Computed values

r2SCAN meta-GGA run on dimagnesium stannide (Mg2Sn) (space group P-62m, No. 189) finished: N(E) within ~0.4 eV of EF = 0.404 states/eV per atom
DFT (PBE) run on fcc nickel finished: N(E) within ~0.4 eV of EF = 1.485 states/eV per atom, spin polarization ratio near the Fermi energy = -66.82 %, largest local magnetic moment (spin contribution) = 0.665 Bohr magnetons [experiment: ordered moment 0.6 μB (for Ni, reduced to saturation at 0 K)]